First-principles data

monoclinic AlB$_4$N$_4$P [Cm, #8]; rev-vdW-DF2; mean atomic volume: 11 Å³/atom
CrHfF7 [P21]; PBE+U; mean atomic volume: 15 Å³/atom
rhombohedral CoMgO$_6$Ti$_2$ [R3, #146], +1.2% [1-100] uniaxial strain; PBE; mean atomic volume: 11 Å³/atom
rock-salt SSr, under an applied pressure of 1.5 GPa; r²SCAN; mean atomic volume: 27 Å³/atom [expt.: SSr (Fm-3m) at ambient pressure: volume 27.14 Å³/atom (diffraction)]
tetragonal GeSiSn$_2$ [P-4m2, #115], (001) plane strained biaxially by +1%; r2SCAN+rVV10; mean atomic volume: 28 Å³/atom
rock-salt NZr [Fm-3m, #225]; PET-OMAD-S (machine-learned potential); mean atomic volume: 12 Å³/atom [expt.: volume 11.99 Å³/atom (diffraction)]
rhombohedral N$_7$V$_6$W [R-3, #148]; PBEsol; mean atomic volume: 9 Å³/atom
tetragonal GeS$_2$ [I-42d, #122], +1% [110] uniaxial strain; PBE; mean atomic volume: 26 Å³/atom [expt.: unstrained GeS2 (I-42d): volume 22.88 Å³/atom (diffraction)]
cubic GeNiSi [F-43m, #216]; PBEsol; mean atomic volume: 14 Å³/atom
monoclinic Au$_2$InSb [P2$_1$/m, #11]; PET-OMat-S (machine-learned potential); mean atomic volume: 23 Å³/atom
monoclinic N$_2$NbTa [Cm, #8]; r²SCAN; mean atomic volume: 11 Å³/atom
tetragonal AsLiO$_6$Zr$_2$ [P4/mmm, #123]; PBE; mean atomic volume: 14 Å³/atom
trigonal MoS$_2$Se$_2$W [P3m1, #156], under an applied pressure of 1.5 GPa; GFN1-xTB (tight binding); mean atomic volume: 18 Å³/atom
orthorhombic Al$_3$Ti [Cmmm, #65]; PET-OMat-S (machine-learned potential); mean atomic volume: 16 Å³/atom
cubic FNZr [F-43m, #216]; revPBE; mean atomic volume: 12 Å³/atom
AgTe [F-43m]; PBE; mean atomic volume: 32 Å³/atom [expt.: AgTe (Pnma): volume 25.74 Å³/atom (diffraction)]
monoclinic GaInO$_3$ [Cm, #8], +1.5% [010] uniaxial strain; PET-OMat-S (machine-learned potential); mean atomic volume: 13 Å³/atom [expt.: unstrained GaInO3 (P63/mmc): volume 11.42 Å³/atom (diffraction)]
triclinic CSi$_7$Sn$_2$ [P1, #1], (001) plane strained biaxially by -1.2%; GFN1-xTB (tight binding); mean atomic volume: 20 Å³/atom
Na2HgF4 [I4/mmm], at 2 GPa; PBEsol; mean atomic volume: 17 Å³/atom
rhombohedral Al$_3$N$_7$Sc$_4$ [R-3m, #166], R-3m site ordering, fraction of unlike pairs = 14%; MACE-MPA-0 (machine-learned potential); mean atomic volume: 10 Å³/atom
Bi-V; PET-OMat-S (machine-learned potential); mean atomic volume: 33 Å³/atom [expt.: Bi (R-3m): volume 35.38 Å³/atom (diffraction)]
SnSiGe2 [P3m1], +3% uniaxial strain along [11-20]; GFN1-xTB (tight binding); mean atomic volume: 26 Å³/atom
orthorhombic AsNi$_2$P [Amm2, #38], Amm2 site ordering, fraction of unlike pairs = 50%; PBE; mean atomic volume: 14 Å³/atom
In4Te2SeS [P3m1]; PBE+D3(BJ); mean atomic volume: 31 Å³/atom